La2Co2O3Se2 (I4/mmm): theory against experiment

Band gap. Calculations give 0.30 eV with r2SCAN and 2.71 eV with HSE06. Experiment gives 1.4 eV (powder, optical absorption).

Volume. Calculations give 16.97 Å³/atom with r2SCAN. In the lab it is 16.73 Å³/atom (10 K, diffraction) and 16.84 Å³/atom (300 K, diffraction).